Computed values

We ran DFT (PBE) on an arsenic dopant on a germanium site (As_Ge) (next to 2 Ge and 2 Sn) in SnGe5 (Imm2, orthorhombic) (+1.6% biaxial strain in the (100) plane (cubic {110}), 20% As substitution) and found that its density of states within about 0.4 eV of the Fermi level is 0.391 states/eV per atom.
When a neutral Hg-on-Se antisite (next to 4 Hg) in CdHg2Se3 (P3m1) (24-atom cell, from the pure elements) is calculated with DFT (r2SCAN), the defect formation energy is 1.79 eV.
We ran HSE03 on a cadmium dopant on a bismuth site (Cd_Bi) (3-fold site) in BiSbS3 (Cm, monoclinic) (1 of 6 replaced) and found that its computed gap between filled and empty levels is 0.192 eV and its largest spin moment on one atom is 0.138 μB.
We ran optB86b-vdW on a (11-20)-oriented surface of CoCu (P-6m2, hexagonal) (t_film = 5.0 Å) and found that its net moment is 0.87 μB per atom.
In experiments on LiGaS2 (Pna21), the optical gap is 4.02 eV (at 80 K, from a Tauc plot of absorption, on a single crystal). We ran HSE06@PBE on a (010)-oriented surface of orthorhombic lithium gallium disulfide (t_film = 7.9 Å) and found that its computed smallest direct gap is 4.030 eV.
When AuCuSn2 (P-3m1, trigonal) is calculated with PET-OMat-S (machine-learned potential), the volume is 21.6 Å³ per atom.
When TaVC (P3m1, trigonal) is calculated with WC (remark: doubtful), the mean Fermi velocity is 2.458 10⁵ m/s.
We ran hybrid DFT (HSE06) on the (100) surface of alpha-PbO2 (Pbcn) (7.6 Å film) and found that its ionization potential is 8.63 eV.
When HfTi3N2 (Pmn21) is calculated with SCAN (remark: doubtful: it includes the strain energy of another functional's geometry), the energy of formation is -1.46 eV per atom.
We ran DFT (LDA) on TaWO4 (Cmmm) and found that its shear modulus (Hill average) is 131.7 GPa, its Young's modulus (Hill average) is 345.7 GPa and its Poisson's ratio (Hill average) is 0.313.
We ran PET-OMat-S (machine-learned potential) on MnFeNi2Pt4 (I4/mmm, tetragonal) and found that its shear modulus (Hill average) is 90.90 GPa, its Young's modulus (Hill average) is 225.7 GPa, its highest zone-centre vibration of the computed cell is 249.0 cm⁻¹, its Poisson's ratio (Hill average) is 0.242, its longitudinal speed of sound in a polycrystal is 4.191 km/s and its transverse speed of sound in a polycrystal is 2.446 km/s.
When PI3 (phosphorus(III) iodide) (R-3, rhombohedral) is calculated with r2SCAN+D3(BJ), the shear modulus (Hill average) is 5.55 GPa, the Young's modulus (Hill average) is 13.47 GPa, the elastic constant C11 is 18.92 GPa, the elastic constant C12 is 4.61 GPa, the elastic constant C13 is 3.35 GPa and the elastic constant C33 is 12.21 GPa.
We ran optB88-vdW on NbTaV2Se8 (P-1, triclinic) and found that its density of states within about 0.4 eV of the Fermi level is 0.580 states/eV per atom, its spin polarisation near the Fermi level is 51.27 % and its largest spin moment on one atom is 1.694 μB.
We ran SevenNet-0+D3(BJ) (machine-learned potential) on the (11-20) surface of AgCuGa2O4 (P-6m2) (7.5 Å film) and found that its surface energy is 1.19 J/m².
When a (0001) thin film of HfSn2 (approximately 13 Å thick, with Si on the outermost Sn sites) is calculated with DFT (PBEsol), the density of states within about 0.2 eV of the Fermi level is 0.638 states/eV per atom.
We ran LAK on Zn2SSe (P3m1) and found that its computed widest gap near the Fermi level is 2.476 eV and its computed gap between filled and empty levels is 2.476 eV.
We ran HSE06@PBE on a neutral indium-on-aluminum antisite defect (In_Al) (site 1 of 2) in In2Al3P5 (Cm, monoclinic) (30 atoms per supercell) and found that its computed gap between filled and empty levels is 2.263 eV.
We ran optB88-vdW on a sheet of Hf2ZrS2Se4 (Cm) (1 layer) (remark: doubtful) and found that its mean electron mass is 0.40 electron masses.
When the (001) surface of MoCr2Ge6 (C222) (6.7 Å film) is calculated with DFT (r2SCAN) (remark: doubtful), the work function is 4.51 eV.
We ran DFT (r2SCAN) on a selenium dopant on a sulfur site (Se_S) (site 4 of 5) in 15R-zinc monosulfide (1 of 20 replaced) and found that its substitution energy is 0.38 eV.
When GaAlO3 (R-3, rhombohedral) is calculated with SevenNet-l3i5+D3(BJ) (machine-learned potential), the energy of formation is -2.50 eV per atom.
We ran DFT (PBE) on a carbon dopant on a nitrogen site (C_N) (site 1 of 2) in Li4H3ZnN3 (Imm2, orthorhombic) (16.7% C doping) (remark: doubtful) and found that its change in volume per atom is 2.108 %.
When a neutral nitrogen vacancy defect (v_N) (next to 4 Al) in GaAl2BN4 (Pm, monoclinic) (supercell size: 32 atoms, reference: pure elements) is calculated with r2SCAN+rVV10, the defect formation energy is 6.18 eV.
We ran SevenNet-0 (machine-learned potential) on a (010)-oriented surface of TaNbAl6 (C2/m, monoclinic) (t_film = 3.8 Å) and found that its surface energy is 1.78 J/m².